TiHf<sub>3</sub>O<sub>8</sub> (space group P4/mmm, no. 123) by optB86b-vdW+U => electron band mass 1.94 mₑ
Li2H6SeSO10 (space group P1), -0.8% biaxial strain in the (010) plane by r²SCAN+D3(BJ)-ATM (remark: doubtful: this method may have relaxed the cell to another structure than the given one) => atomic volume 9 A^3/atom
LiNaSb<sub>2</sub>Se<sub>4</sub> (space group Pmm2, no. 25) by DFT-HSE06 => calculated E<sub>g</sub>^dir 0.525 eV
Al<sub>5</sub>InN<sub>6</sub> (space group P31m, no. 157) by DFT-PBE => total (electronic + ionic) dielectric constant 10
CuRh (space group P-6m2, no. 187) by DFT-PBEsol => DOS within ~0.2 eV of E<sub>F</sub> 1.296 states/eV per atom, Fermi velocity averaged over the Fermi surface 3.006 10⁵ m/s, spin polarization ratio near the Fermi energy -22.29 %, largest local magnetic moment (spin contribution) 0.400 μ_B
Cd5HgS5Se (space group P3m1), at 0.5 GPa by DFT-PBE => calculated E<sub>g</sub>^dir 0.408 eV
SnPbZn<sub>2</sub> (space group Pm, no. 6), +1% (001) biaxial strain by DFT-PBE => DOS within ~0.2 eV of E<sub>F</sub> 0.403 states/eV per atom, Fermi velocity averaged over the Fermi surface 11.04 10⁵ m/s, strain energy E<sub>s</sub> 1.024 meV/atom, average in-plane stress (tensile positive) 0.642 GPa
AgSbS<sub>2</sub> (space group Pmmm, no. 47), ε<sub>biax</sub> = +2.4% in the (001) plane, all other strains zero by PET-OMat-S (machine-learned potential) => strain energy E<sub>s</sub> 7.624 meV/atom, average in-plane stress (tensile positive) 1.908 GPa
NaFeMnO4 (space group Imma), -1.5% uniaxial strain along [001] by DFT-PBE => DOS within ~0.4 eV of E<sub>F</sub> 0.360 states/eV per atom, spin polarization ratio near the Fermi energy -8.41 %, largest local magnetic moment (spin contribution) 3.838 μ_B, strain energy E<sub>s</sub> 0.536 meV/atom, uniaxial stress (tension positive) -1.059 GPa
SnS, 2D form by DFT (LDA) (remark: doubtful) => electron band mass 0.15 mₑ
Cu<sub>6</sub>MgO<sub>7</sub> (space group C2/m, no. 12) by DFT-PBEsol => calculated density 6.698 g cm⁻³, mean nearest-neighbour distance 2.075 Å, cell length a 12.81 Å, cell parameter along the b axis 2.979 Å, c-axis length 7.243 Å, cell angle beta (conventional cell) 111.8 degrees
TaYO<sub>4</sub> (space group P-4m2, no. 115), at 7.5 GPa by GW (G0W0@PBE) => calculated band gap 3.7 eV; vs measured: TaYO4 (P2/c) at ambient pressure: band gap = 5.1 eV (powder, absorption edge and luminescence excitation)
Na2CoC2O6 (space group #2) by PBE+U => cell length a 4.984 Å, cell parameter along the b axis 4.990 Å, c-axis length 6.230 Å
AlInCu<sub>2</sub>O<sub>4</sub> (space group P2/m, no. 10) by DFT-PBEsol => heat of formation -1.6 eV per atom
Nb<sub>4</sub>TaZrN<sub>6</sub> (space group P3m1, no. 156) by PW91 => DOS within ~0.4 eV of E<sub>F</sub> 0.450 states/eV per atom
Zn<sub>2</sub>SnO<sub>3</sub> (space group P6<sub>3</sub>mc, no. 186) by DFT-PBE => electron band mass 0.45 mₑ